When Cs7Th6Br6Cl25 (R-3) is calculated with r2SCAN+rVV10, the calculated energy gap is 3.30 eV.
When Mg₂PbF₆ (P4/mmm, tetragonal) is calculated with HSE06 hybrid DFT, the calculated energy gap is 6.74 eV.
We ran DFT (PBE) on NbNiTe₂ (Pmna, orthorhombic) and found that its calculated energy gap is 0.00 eV.
We ran GW (G0W0@r2SCAN) on CsHgCl3 (I4/mcm) (start: r²SCAN) and found that its calculated energy gap is 1.88 eV.
When TlCu₂La₂ (Cmmm, orthorhombic) is calculated with DFT (PBE), the calculated energy gap is 0.00 eV.
When Cu₃BS₃ (R-3, rhombohedral) is calculated with HSE06 hybrid DFT, the calculated energy gap is 2.33 eV.
When BeMgSi₂N₄ (Pc, monoclinic) is calculated with an optimally tuned hybrid, the calculated energy gap is 7.20 eV.
We ran r2SCAN meta-GGA on Al₆Fe₃Nb (P4mm, tetragonal) and found that its calculated energy gap is 0.00 eV.
When ordered K₁.₅Na₀.₅PdAs₂ (Pmmn, orthorhombic) is calculated with HSE06 hybrid DFT, the calculated energy gap is 1.42 eV.
When SrSiOS₂ (P2₁/c, monoclinic) is calculated with r2SCAN meta-GGA, the calculated energy gap is 4.35 eV.
When HfTiO4 (P2/c) is calculated with DD-r2SCANH with spin-orbit coupling, the calculated energy gap is 5.39 eV. In the lab, HfTiO4 (orthorhombic, Pbcn) shows an optical gap of 3.42 eV (nanostructure, nanocrystalline sputtered film, allowed indirect transition, optical transmission).
We ran r2SCAN+D4 on CdGeN2 (Pna21) and found that its calculated energy gap is 1.50 eV.
We ran DD-r2SCANH with spin-orbit coupling on Li₂CsF₃ (Cmc2₁, orthorhombic) and found that its calculated energy gap is 12.39 eV.
We ran GW (G0W0@HSE06) on ThPdCsCl₇ (Pm, monoclinic) (start: HSE06) and found that its calculated energy gap is 4.31 eV.
When Bi2HgTiO6 (R3) is calculated with HSE06 hybrid DFT, the calculated energy gap is 3.41 eV.
We ran DFT (PBE) on Li3SrMnN3 (R-3) and found that its calculated energy gap is 0.88 eV. Experimentally, it has a band gap of 1.11 eV (powder, diffuse reflectance).
We ran r2SCAN meta-GGA on KAsF₆Kr₂ (Fm-3m, cubic) and found that its calculated energy gap is 6.36 eV.
We ran HSE06 hybrid DFT on ordered In₀.₇₅Ga₀.₂₅Br (Pmma, orthorhombic) and found that its calculated energy gap is 1.49 eV.
We ran HSE06 hybrid DFT on ordered Cs₀.₅Rb₀.₅ScCl₃ (P6₃/mmc, hexagonal) and found that its calculated energy gap is 0.95 eV.
When Sr2LaInS4 (Cmmm) is calculated with HSE06 hybrid DFT, the calculated energy gap is 1.62 eV.
When TlInSe₂ (thallium indium selenide) (I4/mcm, tetragonal) is calculated with HSE06+D3, the calculated energy gap is 0.93 eV. Measurements on TlInSe2 (I4/mcm) find a band gap of 1.2 eV (indirect).
We ran r2SCANh on CsHTeO₃ (P1, triclinic) and found that its calculated energy gap is 4.88 eV.
When Ba₂Li₃Sb₄ (Ibam, orthorhombic) is calculated with r2SCAN+rVV10, the calculated energy gap is 0.00 eV.
We ran HSE06 hybrid DFT on tetragonal SrTiO3 (I4/mcm) and found that its calculated energy gap is 3.41 eV. In the lab, it shows a band gap of 3.2 eV (single crystal, 4.2 K, spectroscopic ellipsometry).
When orthorhombic stannous selenide (Pnma, orthorhombic) is calculated with DD-r2SCANH with spin-orbit coupling, the calculated energy gap is 1.10 eV. Experiment gives it a band gap of 0.9 eV (Pnma, indirect).
When PdLi₂Cl₄ (C2/m, monoclinic) is calculated with r2SCAN+rVV10, the calculated energy gap is 0.92 eV.
When ordered Hg₀.₂₅Cd₀.₇₅Te (P-43m, cubic) is calculated with G0W0 with spin-orbit coupling, the calculated energy gap is 0.99 eV. Experiment gives Hg0.25Cd0.75Te (alloy, F-43m) an optical gap of 1.15 eV (film, electrodeposited as x = 0.72, annealed at 300 C with Hg loss, optical absorption).
When CoRbO₂ (Pnma, orthorhombic) is calculated with r2SCAN+U, the calculated energy gap is 1.40 eV.
We ran r2SCAN+rVV10 on USbS (P4/nmm, tetragonal) and found that its calculated energy gap is 0.00 eV.
When HgLiBr₃ (Pnma, orthorhombic) is calculated with HSE06 hybrid DFT, the calculated energy gap is 3.31 eV.
When Ag2Te4IBr (C2) is calculated with an optimally tuned hybrid with spin-orbit coupling, the calculated energy gap is 1.71 eV.
When ZrRaS₃ (Pm-3m, cubic) is calculated with GW (G0W0@r2SCAN), the calculated energy gap is 1.57 eV.